{"formula": "MgLa2Zn3In4", "sg": "P-4m2, No. 115", "case": "In_{Zn}^0 center (4-fold site), 30-atom cell", "xc": "hybrid DFT (HSE06)", "average DOS within approximately ±0.4 eV of the Fermi level [states/eV per atom]": 0.262}
{"formula": "LuFe2Si2", "sg": "I4/mmm", "xc": "DFT-PBEsol", "cell parameter a [Å]": 3.866, "unit-cell parameter c [Å]": 9.369, "crystallographic density Dx [g/cm3]": 8.129, "nearest-neighbor distance averaged over all atoms [Å]": 2.385, "minimum atomic pair distance r_min [Å]": 2.232, "measured": "a = 3.875, c = 9.869 Å (powder X-ray diffraction)"}
{"formula": "Cd5ZnS3Te3", "sg": "Cm, No. 8", "case": "Cd_{i}^0 center, 36-atom cell", "xc": "hybrid DFT (HSE06)", "calculated gap between the highest occupied and lowest unoccupied levels [eV]": 0.000}
{"formula": "Zn3S2Se", "sg": "P3m1, No. 156", "case": "As_{Se} center, 1 in 4", "xc": "DFT (r2SCAN)", "substitution energy E_sub [eV]": 2.1}
{"formula": "CoPdNi3", "sg": "R3m, No. 160", "xc": "DFT-PBEsol", "compression modulus [GPa]": 223}
{"formula": "Hf2Ti2SnS10", "case": "freestanding sheet", "xc": "TM", "ionisation energy [eV]": 6.4}
{"formula": "wurtzite SiGe", "sg": "P63mc, No. 186", "xc": "GFN1-xTB (tight binding)", "calculated band-gap energy [eV]": 0.5, "measured": "Si0.5Ge0.5 (alloy, amorphous): optical gap = 1.43 eV (film, hydrogenated a-Si,Ge:H, about 50 at.% Ge, magnetron sputtered, Tauc plot)"}
{"formula": "Ta2PtPd4(100) surface", "sg": "C2/m, No. 12", "case": "8.9 Å film", "xc": "SOGGA", "average DOS within approximately ±0.2 eV of the Fermi level [states/eV per atom]": 0.658}
{"formula": "Mo2PtPd6", "sg": "C2/m", "xc": "DFT-PBEsol", "average DOS within approximately ±0.2 eV of the Fermi level [states/eV per atom]": 0.951}
{"formula": "W2HfTiSi2Ge6", "sg": "C2, No. 5", "xc": "hybrid DFT (HSE06)", "remark": "doubtful: it includes the strain energy of another functional's geometry", "formation energy from the elements [eV per atom]": -0.2}
{"formula": "V3Ga2N", "sg": "P4132, No. 213", "case": "C_{N} center, 1 in 4", "xc": "hybrid DFT (HSE06)", "substitution energy E_sub [eV]": 1.0}
{"formula": "Co2CuAl2(110) surface", "sg": "I4/mmm, No. 139", "case": "4.0 Å film", "xc": "vdW-DF2", "net magnetic moment μ [μB per atom]": 0.4}
{"formula": "CrSbSe3 (chromium antimony triselenide)", "sg": "Pnma, No. 62", "case": "Sn_{Sb} center, 1 in 8", "xc": "MACE-MPA-0 (machine-learned potential)", "substitution energy E_sub [eV]": -0.5}
{"formula": "La4As2SbBi", "sg": "P2/m", "case": "Sr substituting for La (next to 3 As, 2 Bi and 1 Sb), 1 in 16", "xc": "DFT-PBEsol", "substitution energy E_sub [eV]": 1.0}
{"formula": "V8Mo4Cr(001) surface", "sg": "C2/m, No. 12", "case": "9.1 Å film", "xc": "HSE03", "remark": "doubtful: it includes the strain energy of another functional's geometry", "surface energy γ [J/m^2]": 3.2}
{"formula": "BaMnS2O8", "sg": "R-3, No. 148", "case": "H_{O} center (3-fold site), 1 in 32", "xc": "PBEsol+DMFT", "largest local d moment surviving at long times in the paramagnet [Bohr magnetons]": 4.871, "max. instantaneous d moment [Bohr magnetons]": 4.883}